Compound  Symmetry  Case  Functional  Remark  Result  measured
BaAg2TiF8  P2/m  Ga substituting for Ti, 1 in 4  DFT-PBEsol  -  calculated largest gap near EF 2.006 eV; calculated energy separation between the highest filled and lowest empty states 0.000 eV  -
wurtzite-derived beryllium silicon nitride  -  selenium dopant on a beryllium site, 1 in 8  GW (G0W0 from r²SCAN)  -  calculated largest gap near EF 3.320 eV; calculated energy separation between the highest filled and lowest empty states 3.320 eV  -
B7P4AsSb2  Cm  -  DFT-HSE06  -  calculated largest gap near EF 1.358 eV; calculated energy separation between the highest filled and lowest empty states 1.358 eV  -
dibarium germanate  I4/mmm  -  DFT-r2SCAN  -  calculated largest gap near EF 3.129 eV; calculated energy separation between the highest filled and lowest empty states 3.129 eV  -
Ga2Al4As3Sb3  Pm  -  r²SCANh  -  calculated largest gap near EF 1.261 eV; calculated energy separation between the highest filled and lowest empty states 1.261 eV  -
corundum-type diindium trisulfide  -  iron dopant on an indium site, 1 in 16  r²SCAN+rVV10  -  calculated largest gap near EF 1.026 eV; calculated energy separation between the highest filled and lowest empty states 1.026 eV  undoped In2S3 (beta, tetragonal, I41/amd): band gap 2.0 eV (single crystal, optical absorption)
hexagonal lanthanum tribromide  -  oxygen dopant on a bromine site, 8.33% O  DFT-HSE06  doubtful: the cells may differ in a second way, such as a distortion that only some of them made, so their differences needn't come from the stated change  calculated largest gap near EF 2.332 eV; calculated energy separation between the highest filled and lowest empty states 2.127 eV  undoped LaBr3 (P63/m): optical gap 5.4 eV (10 K, synchrotron luminescence excitation spectra)
RbICl  P-1  barium dopant on a rubidium site, 1 in 10  TPSSh  -  calculated largest gap near EF 1.274 eV; calculated energy separation between the highest filled and lowest empty states 1.274 eV; total spin moment per cell 1 Bohr magnetons; largest local magnetic moment (spin contribution) 0.357 Bohr magnetons  -